First-principles data

With DFT (PBEsol), we obtain for ordered GaP0.5As0.5 (Cm) (uniaxially strained by +1.5% along [100]) a lattice constant a of 14.78 Å, a lattice constant b of 3.903 Å, a lattice constant c of 9.309 Å, a density of 4.734 g/cm³, a mean distance to the nearest neighbour of 2.383 Å and a shortest distance from P to its first shell of neighbours of 2.361 Å.

Calculations on Mg2ZnO3 (P-3m1) (-2% isotropic strain within the (0001) plane) with DFT-LDA yield a lattice constant a of 2.904 Å, a lattice constant c of 7.304 Å, a density of 5.044 g/cm³, a mean distance to the nearest neighbour of 2.062 Å, a shortest distance from O to its first shell of neighbours of 2.052 Å and a longest distance from O to its first shell of neighbours of 2.098 Å.

Calculations on β-trigermanium tetranitride (initial space group P63/m) with DFT (PBEsol) yield a lattice constant a of 8.051 Å, a lattice constant c of 3.082 Å, a density of 5.259 g/cm³, a mean distance to the nearest neighbour of 1.836 Å and a shortest distance from Ge to another atom of 1.834 Å. In the lab, Ge3N4 (P63/m) shows a = 8.032 Å (powder diffraction). In the lab, Ge3N4 (phase not stated) shows a density of 5.25 g/cm³ (300 K).

With DFT (PBEsol), we obtain for CuZn2GaS4 (I-42m) (-0.75% uniaxial strain along [001]) a lattice constant a of 5.339 Å, a lattice constant c of 10.51 Å, a density of 4.348 g/cm³, a mean distance to the nearest neighbour of 2.288 Å, a shortest distance from Ga to its first shell of neighbours of 2.288 Å and a longest distance from Ga to its first shell of neighbours of 2.288 Å. In the lab, unstrained CuZn2GaS4 (I-42m) shows a = 5.363, c = 10.587 Å (299 K, diffraction).